First-principles data

We ran HSE06@PBE on the (010) surface of YTaO₄ (yttrium orthotantalate) (P2₁/c, no. 14) (9.9 Å thin film) and found that its electron affinity χ is 3.09 eV. We ran PBEsol on the (10-10) surface of MoB2 (P63/mmc) (5.0 Å film) and found that its work function φ is 4.56 eV. We ran LDA on MnSb₂Si (P3m1, no. 156) (remark: doubtful: it includes the strain energy of another functional's geometry) and found that its enthalpy of formation is 0.42 eV per atom. When neutral v_F in AlF₃ (aluminum trifluoride) (Pm-3m, no. 221) (calculated in a cell of 32 atoms) is calculated with HSE06@PBE, the calculated largest Eg near the Fermi energy is 6.186 eV, the calculated energy of the lowest unoccupied state relative to the highest occupied state is 2.302 eV, the total magnetization of the cell is 1 μB and the maximum site-projected spin moment is 0.096 μB. When undoped AlF3 (R-3c) is measured, the band gap is 11.0 eV (approximate value). When Mn_V in VN (vanadium mononitride) (P6₃/mmc, no. 194) (on 1 of 18 sublattice sites) is calculated with r²SCAN+rVV10 (remark: doubtful), the average DOS within approximately ±0.4 eV of the Fermi level is 0.488 states/eV per atom. We ran PBE on CdZnSeTe (P3m1) and found that its calculated energy of the lowest unoccupied state relative to the highest occupied state is 0.106 eV. When a nanosheet of MoSSe (Pm, no. 6) (1L) is calculated with PBE+D3(BJ) (remark: doubtful), the electron affinity χ is 4.34 eV. We ran PBE+D3(BJ) on a nanosheet of ordered W₀.₅Mo₀.₅Se₂ (C2/m, no. 12) (thickness of 2 layers) and found that its cleaving energy is 0.58 J/m^2. We ran PBEsol on Cu₂PdSn (P2₁/m, no. 11) and found that its enthalpy of formation is -0.22 eV per atom. When ordered Zr₀.₅Hf₀.₅O₂(100) (I-4m2, no. 119) (4.0 Å thin film) is calculated with HSE06, the calculated direct band gap is 6.402 eV. When neutral v_Se (site 1 of 2) in ordered HfS₀.₅Se₀.₅Te (Cm, no. 8) (24-atom supercell, referenced to the pure elements) is calculated with r²SCAN+D3(BJ)-ATM (remark: doubtful: it includes the strain energy of another functional's geometry), the formation energy E_f is 4.18 eV. We ran SevenNet-l3i5 (machine-learned potential) on Br₅ClK₂W (I4mm, no. 107) (remark: doubtful: the cell and its end members may not have kept one structure) and found that its enthalpy of mixing ΔH_mix from the Fm-3m end members K₂WCl₆ and K₂WBr₆ is 3.206 meV/atom. When the (111) surface of blue gold (AuIn₂) (7.5 Å thin film) is calculated with r2SCAN, the average DOS within approximately ±0.2 eV of the Fermi level is 0.422 states/eV per atom. We ran PBEsol on neutral v_Mg in ordered Mg₀.₅Hg₀.₅S (R3m, no. 160) (calculated in a cell of 28 atoms) (remark: doubtful: the moment doesn't fit the electron count, so bands are partly filled on this k-mesh) and found that its total magnetization of the cell is 0.585 μB and its maximum site-projected spin moment is 0.071 μB. We ran PBE on BaNi₂Sb₂Ti(11-20) (R3m, no. 160) (8.5 Å thin film) (remark: doubtful: it includes the strain energy of another functional's geometry) and found that its surface energy per unit area is 0.87 J/m^2. We ran PBEsol on ilmenite NiTiO3 (R-3) and found that its cell volume per atom is 9.8 Å^3/atom. When it is measured, the volume is 10.11 Å³/atom (diffraction). When S₂Se₂SnZr (Pm, no. 6) is calculated with r²SCAN+D3(BJ), the cell volume per atom is 24.7 Å^3/atom. When FeS₄Ti₂(001) (C2/m, no. 12) (10.1 Å thin film) is calculated with SevenNet-0 (machine-learned potential), the surface energy per unit area is 1.30 J/m^2. When the (100) surface of rutile VO2 (P42/mnm) (11.3 Å film) is calculated with PBEsol, the mean nearest-neighbor separation is 1.844 Å, the geometric slab thickness excluding atomic radii is 11.04 Å and the minimum nearest-neighbour distance is 1.744 Å. We ran PBEsol on neutral Kᵢ in bcc potassium metal (32-atom supercell, referenced to the pure elements) and found that its formation energy E_f is 0.55 eV. We ran PBE on Cu_Mg (site 2 of 2) in MgO₃Zn₂ (P3m1, no. 156) (on 1 of 6 sublattice sites) and found that its calculated largest Eg near the Fermi energy is 0.640 eV and its calculated energy of the lowest unoccupied state relative to the highest occupied state is 0.000 eV. In experiments on MgO3Zn2 (alloy, P63mc), the band gap is 3.99 eV (film, optical transmission). When Mo6IrCu (P4/mmm) is calculated with PBE, the average DOS within approximately ±0.4 eV of the Fermi level is 0.840 states/eV per atom. When MoRe3S4Te4 (R3m) is calculated with PBE (remark: doubtful: the average over energy may be far from the value at the Fermi level itself, and can even change the other way), the average DOS within approximately ±0.4 eV of the Fermi level is 0.257 states/eV per atom. When WC-type niobium mononitride(11-20) (4.4 Å thin film) is calculated with PBE, the mean nearest-neighbor separation is 2.112 Å, the geometric slab thickness excluding atomic radii is 2.775 Å and the minimum nearest-neighbour distance is 2.066 Å.